With HISS, we obtain for Pd5Pt6Si (Cmmm) a density of states within about 0.4 eV of the Fermi level of 0.727 states/eV per atom.
With HSE06 hybrid DFT, we obtain for TiNbCo2Cu (Cmmm) a density of states within about 0.4 eV of the Fermi level of 0.562 states/eV per atom.
Calculations on GaCo5C2 (Immm) with optPBE-vdW yield a density of states within about 0.4 eV of the Fermi level of 0.838 states/eV per atom and a largest spin moment on one atom of 0.863 μB.
Calculations on Nb11Mo (Cmmm) with DFT (PBEsol) yield a density of states within about 0.4 eV of the Fermi level of 1.295 states/eV per atom.
With DFT (PBEsol), we obtain for manganese aluminum boride MAB phase (spins 120° spiral) a density of states within about 0.4 eV of the Fermi level of 0.630 states/eV per atom, a largest spin moment on one atom of 0.000 μB and an energy relative to the parallel start of 4.408 meV per Mn atom. In experiments on Mn2AlB2 (Cmmm), the ordered moment is 0.71 μB (for Mn, at 1.6 K, by neutron diffraction).
Calculations on Fe3N2 (I4/mmm) (spins ferromagnetic) with DFT (PBEsol) yield a density of states within about 0.4 eV of the Fermi level of 0.940 states/eV per atom, a spin polarisation near the Fermi level of -34.40 % and a largest spin moment on one atom of 2.127 μB.
With HSE06 hybrid DFT, we obtain for Cu6Ag6RuCo3 (Pm) (-0.5% uniaxial strain along [100]) a density of states within about 0.4 eV of the Fermi level of 0.289 states/eV per atom, a spin polarisation near the Fermi level of -18.82 % and a largest spin moment on one atom of 2.296 μB.
Calculations on MoO2 (Pbcn) with OFR2 yield a density of states within about 0.4 eV of the Fermi level of 0.386 states/eV per atom.
With r2SCAN+rVV10, we obtain for ScICl (P1) (+1.5% biaxial strain in the (001) plane) (remark: doubtful: the average over energy may be far from the value at the Fermi level itself, and can even change the other way) a density of states within about 0.4 eV of the Fermi level of 0.561 states/eV per atom.
Calculations on Ti3VC2P2 (P-3m1) (+2.4% uniaxial strain along [0001]) with r2SCAN+D3(BJ) yield a density of states within about 0.4 eV of the Fermi level of 0.432 states/eV per atom, an energy relative to the unstrained cell of 6.669 meV/atom and a uniaxial stress, positive in tension of 7.212 GPa.
With HISS, we obtain for Au8V3Ta (Immm) a density of states within about 0.4 eV of the Fermi level of 0.346 states/eV per atom, a spin polarisation near the Fermi level of -8.72 % and a largest spin moment on one atom of 2.794 μB.
Calculations on Zr2Al4C5 (R-3m) with DFT (PBEsol) yield a density of states within about 0.4 eV of the Fermi level of 0.174 states/eV per atom.